Simulation summary

At the DFT (r2SCAN) level, TiCo2Si2 (I4/mmm, tetragonal) shows a calculated bandgap of 0.0 eV.
According to hybrid DFT (HSE06), GaBS3 (Cc, monoclinic) has a calculated bandgap of 3.0 eV.
According to GW (G0W0@r2SCAN), Li10Ti3Si2O15 (Cmc2_1, orthorhombic) (start: r²SCAN) has a calculated bandgap of 7.6 eV.
At the hybrid DFT (HSE06) level, orthoferrite SmFeO3 (Pnma) (remark: 4f levels left out) shows a calculated bandgap of 3.6 eV. In experiments on it, the optical gap is 2.06 eV.
At the hybrid DFT (HSE06) level, Ca2Mn3O8 (R-3m) shows a calculated bandgap of 3.1 eV.
At the hybrid DFT (HSE06) level, Cs4CuCl5 (Amm2, orthorhombic) shows a calculated bandgap of 4.5 eV.
According to HSE06+D3, SrMg2N2 (P-3m1, trigonal) has a calculated bandgap of 3.1 eV.
At the hybrid DFT (HSE06) level, K2NiF4-type Sr2CrO4 shows a calculated bandgap of 0.0 eV. In the lab, Sr2CrO4 (I4/mmm) shows a band gap of 0.3 eV (film, in-plane optical conductivity).
At the DFT (r2SCAN) level, Cs3Cu4O8 (P-1, triclinic) shows a calculated bandgap of 0.0 eV.
According to hybrid DFT (HSE06), Th2BrCl7 (Imm2, orthorhombic) has a calculated bandgap of 2.6 eV.
According to hybrid DFT (HSE06), SrB2O3F2 (P63cm) has a calculated bandgap of 8.8 eV.
According to hybrid DFT (HSE06), Cs2Sr3Si8 (R-3m, rhombohedral) has a calculated bandgap of 1.6 eV.
According to hybrid DFT (HSE06), NaFeIr2O8 (P2/c) has a calculated bandgap of 1.5 eV.
According to GW (G0W0@r2SCAN), Hf2GeO6 (C2/c, monoclinic) (start: r²SCAN) has a calculated bandgap of 6.8 eV.
According to hybrid DFT (HSE06), LaVTeO6 (P-42_1m, tetragonal) has a calculated bandgap of 4.1 eV.
At the hybrid DFT (HSE06) level, Ag2HgO2 (P43212) shows a calculated bandgap of 1.4 eV.